Simulation summary

We ran PBEsol on Zn3Cd2HgS6 (space group Pm) and found that its hole effective mass m_h* harmonically averaged over directions is 0.272 mₑ and its ΔH_mix relative to Cd5HgS6 (Pm) and Zn5HgS6 (Pm) is 7.238 meV per atom.
When a (110) slab of CsCl-type nickel monoaluminide (12.1 Å thin film) is calculated with PW91 (remark: doubtful: it includes the strain energy of another functional's geometry), the γ_surf is 1.48 J/m².
Experiment gives Sb2Se3 (Pnma) an electron affinity of 4.15 eV. When a sheet of rhombohedral Sb2Se3 (space group R-3m) (2 layers) is calculated with rev-vdW-DF2, the electron affinity is 5.13 eV.
We ran PBE on a neutral K vacancy in KO4I (space group I41/a) (24-atom cell) and found that its net spin magnetization integrated over the cell is 1 Bohr magnetons and its largest local magnetic moment (spin contribution) is 0.096 Bohr magnetons.
We ran HSE06@PBE on a (010) slab of Mg3Zn3SSe5 (space group Cm) (18.5 Å thin film) and found that its theoretical minimum direct band gap is 2.883 eV.
When a (001) slab of ZrPtSi (space group Pnma) (15.2 Å thin film) is calculated with PBE, the γ_surf is 2.32 J/m².
When a (11-20) slab of Hf3ZrCN3 (space group R3m) (6.5 Å thin film) is calculated with PBE, the average distance from each atom to its closest neighbor is 2.148 Å, the film thickness t from the outermost nuclear positions is 4.833 Å and the shortest interatomic contact is 2.098 Å.
When ordered Sn0.5Ge0.5O (space group P4/nmm) is calculated with HSE06, the theoretical maximum bandgap in the neighbourhood of the Fermi energy is 1.533 eV and the theoretical HOMO-LUMO gap is 1.533 eV.
When ScInAlGaO6 (space group Cm) is calculated with PBEsol, the V/N is 11.8 Å^3/atom.
When FeNi3 (Pm-3m) is measured, the ordered moment is 2.97 μB (Cu3Au type (L1_2), for Fe, 298 K, neutron diffraction and magnetization). We ran PBE on awaruite (FeNi3) and found that its density of states N(E) averaged over approximately E_F ± 0.4 eV is 0.784 states/eV per atom, its degree of spin polarisation around E_F is -58.82 % and its largest local magnetic moment (spin contribution) is 2.918 Bohr magnetons.
We ran PBEsol on a (010) film of iron diantimonide (FeSb2) (~13 Å thick, outermost Sb replaced by P) and found that its workfunction is 4.68 eV.
We ran revPBE on a (110) slab of iridium (Ir) (4.1 Å thin film) and found that its density of states N(E) averaged over approximately E_F ± 0.2 eV is 1.639 states/eV per atom.
We ran HSE06@PBE on In2GaAlO6 (space group R-3) and found that its theoretical E_gap is 3.56 eV.
We ran LDA on a (11-20) slab of ordered Ba0.5Sr0.5Ga1.5Al0.5 (space group P3m1) (6.6 Å thin film) and found that its workfunction is 2.98 eV.
We ran r2SCAN on the Ge_Sn defect (next to 3 Au and 3 Cu) in AuCu3Sn4 (space group P-3m1) (25% Ge-doped) and found that its density of states N(E) averaged over approximately E_F ± 0.4 eV is 0.319 states/eV per atom.
In the lab, VOCl (Pmmn) shows an ordered moment of 1.3 μB (for V, roughly, at 2 K, by neutron diffraction, on a powder). We ran PBEsol on vanadium(III) oxychloride (VOCl) (space group Pmmn) and found that its density of states N(E) averaged over approximately E_F ± 0.2 eV is 0.796 states/eV per atom, its degree of spin polarisation around E_F is 100 % and its largest local magnetic moment (spin contribution) is 1.917 Bohr magnetons.
As measured, Cd (phase not stated) has a mean surface energy of 0.67 J/m² (573 K). We ran PET-OMat-S (machine-learned potential) on the (110) surface of Cd (space group I4/mmm) (13.6 Å film) and found that its γ_surf is 0.26 J/m².
We ran PBEsol on the (100) surface of EuMnCoAs2 (space group I-4m2) (5.9 Å film) and found that its γ_surf is 1.54 J/m².
We ran HSE06@PBE on Al7P3As4 (space group C2) and found that its theoretical E_gap is 2.17 eV.
When L11 NiCu is calculated with PBEsol (remark: doubtful), the magnetic moment per atom is 0.09 Bohr magnetons per atom.
When Pd3Hg (space group P63/mmc) is calculated with LDA, the largest normal-mode wavenumber at the simulation cell's Brillouin-zone center is 207.7 cm-1.
When Hf4AlGe (space group I422) is calculated with PBE, the density of states N(E) averaged over approximately E_F ± 0.4 eV is 0.669 states/eV per atom.
When a sheet of aluminum monoselenide (AlSe) (space group C2/m) (2-layer-thick film) is calculated with rev-vdW-DF2, the electron affinity is 3.72 eV.
Experiment gives bulk CsI (B2 (CsCl-type), Pm-3m) a band gap of 6.3 eV. We ran PBE on a (110) slab of CsCl-type cesium iodide (9.9 Å thin film) and found that its theoretical E_gap is 3.27 eV.